{"formula": "niobium platinum selenide (Nb2PtSe6)", "sg": "C2/m", "xc": "linear response in r2SCAN", "EPC constant λ": 0.71}
{"formula": "ThGe", "sg": "Fm-3m", "xc": "linear response in PBEsol", "EPC constant λ": 0.09}
{"formula": "barium silver lead phosphide (Ba4AgPbP)", "sg": "P4/mmm", "xc": "linear response in PBEsol", "EPC constant λ": 0.33}
{"formula": "Re2TcSi2", "sg": "I4/mmm", "xc": "linear response in r2SCAN", "EPC constant λ": 0.38}
{"formula": "thorium iridium beryllium silicide (ThIrBeSi2)", "sg": "I4mm", "xc": "linear response in PBEsol", "EPC constant λ": 0.38}
{"formula": "HfTiMo", "sg": "P3m1", "xc": "linear response in PBEsol", "EPC constant λ": 0.79}
{"formula": "rhodium gallium germanide (RhGaGe)", "sg": "F-43m", "xc": "linear response in PBEsol", "EPC constant λ": 2.88}
{"formula": "intermetallic Ti2Ag", "sg": "I4/mmm", "xc": "linear response in PBEsol", "EPC constant λ": 0.35}
{"formula": "Zr2TcAg", "sg": "Fm-3m", "xc": "linear response in PBEsol", "EPC constant λ": 0.49}
{"formula": "lithium palladium copper germanide (LiPdCuGe)", "sg": "F-43m", "xc": "linear response in r2SCAN", "EPC constant λ": 0.78}
{"formula": "strontium platinum carbide (SrPtC3)", "sg": "P6/mmm", "xc": "linear response in r2SCAN", "EPC constant λ": 0.25}
{"formula": "intermetallic Ti2NbGa", "sg": "Cmcm", "xc": "linear response in PBEsol", "EPC constant λ": 0.46}
{"formula": "titanium tungsten carbide (Ti3WC4)", "sg": "R-3m", "xc": "linear response in PBEsol", "EPC constant λ": 0.61}
{"formula": "zirconium rhodium germanide (ZrRhGe)", "sg": "P-62m", "xc": "linear response in PBEsol", "EPC constant λ": 0.80}
{"formula": "intermetallic Li3Cu", "sg": "Pm-3m", "xc": "linear response in PBEsol", "EPC constant λ": 0.42}
{"formula": "intermetallic Pd3Al2", "sg": "I4/mmm", "xc": "linear response in PBEsol", "EPC constant λ": 0.29}
{"formula": "intermetallic PtCu3Be4", "sg": "Im-3m", "xc": "linear response in PBEsol", "EPC constant λ": 0.61}
{"formula": "intermetallic Mg2Cd", "sg": "Cmcm", "xc": "linear response in PBEsol", "EPC constant λ": 0.28}
{"formula": "AsCo2Te2", "sg": "P63/mmc", "xc": "linear response in r2SCAN", "EPC constant λ": 0.44}
{"formula": "tetragonal WSi2", "sg": "I4/mmm", "xc": "linear response in PBEsol", "EPC constant λ": 0.08}
{"formula": "NbWB2", "sg": "Amm2", "xc": "linear response in PBEsol", "EPC constant λ": 0.52}
{"formula": "lanthanum cobalt germanide (LaCoGe3)", "sg": "I4mm", "xc": "linear response in PBEsol", "EPC constant λ": 0.26}
{"formula": "lithium palladium hydride (Li3Pd2H)", "sg": "P-3m1", "xc": "linear response in r2SCAN", "EPC constant λ": 0.12}
{"formula": "niobium carbide (NbC)", "sg": "P63/mmc", "xc": "linear response in PBEsol", "EPC constant λ": 0.76, "measured": "NbC (rock salt, Fm-3m): electron–phonon coupling constant = 0.6 (powder, by McMillan's formula, specific heat and Tc with McMillan formula)"}